Sr2CoNbO6 (Fm-3m); DFT-r2SCAN; calculated min. direct gap: 1.57 eV
Ra2LaBiO6 (No. 148); DFT-HSE06; calculated min. direct gap: 3.73 eV
trisilver arsenate (No. 218); DFT-HSE06; calculated min. direct gap: 1.39 eV [expt.: band gap 1.55 eV (powder, diffuse reflectance)]
As2TeS2 (Cm); DFT-HSE06; calculated min. direct gap: 1.93 eV
Cu3(OH)2F4 (No. 14); DFT-HSE06; calculated min. direct gap: 4.12 eV
RbAlSb2 (No. 9); DFT-HSE06; calculated min. direct gap: 1.64 eV
Cs2LaNpO6 (No. 225); DFT-HSE06; calculated min. direct gap: 2.95 eV
TeSeO4 (No. 46); DFT-PBE; calculated min. direct gap: 3.00 eV
NaMgMn(PO4)2 (No. 8); r2SCAN+U; calculated min. direct gap: 1.64 eV
Ag4Mn3O8 (No. 213); r2SCAN+U; calculated min. direct gap: 1.01 eV
Rb3Sb2Br9 (No. 164); DFT-HSE06; calculated min. direct gap: 2.33 eV [expt.: optical gap 2.48 eV]
Rb2CoPdF6 (Fm-3m); r2SCAN+U; calculated min. direct gap: 2.32 eV